Calculations on NiIrMn$_6$N$_2$ (P4/mmm) with PET-OMat-S (machine-learned potential) yield a volume of 11.2 Å³ per atom.

Calculations on ordered Mg$_{0.5}$Zn$_{0.5}$S$_{0.5}$Se$_{0.5}$ (R3m) with revPBE yield a formation energy of -0.82 eV per atom.

With DFT-LDA, we obtain for TaTiN2 (P4/mmm) (remark: doubtful) a density of states within about 0.2 eV of the Fermi level of 0.405 states/eV per atom.

Calculations on W2CSi (R-3m) (on the lattice of Ta2CSi) with revPBE yield a density of states within about 0.2 eV of the Fermi level of 0.709 states/eV per atom and a mean Fermi velocity of 3.837 10⁵ m/s.

Calculations on Ni$_3$Fe$_2$ (R$\bar{3}$m) with MACE-MPA-0 (machine-learned potential) yield a formation energy of 0.03 eV per atom.

Calculations on Cu$_3$V$_3$O$_8$ (R$\bar{3}$m) with PBE+U yield a volume of 10.9 Å³ per atom.

With DFT (PBE), we obtain for 6H-ZnS a volume of 20.1 Å³ per atom. In experiments on ZnS (16-layer polytype, P63mc), the volume is 19.78 Å³/atom (diffraction).

With AM05+SOC, we obtain for CoAuSn2 (P-3m1) (on the lattice of CoCuSn2) a density of states within about 0.2 eV of the Fermi level of 0.487 states/eV per atom and a mean Fermi velocity of 6.813 10⁵ m/s.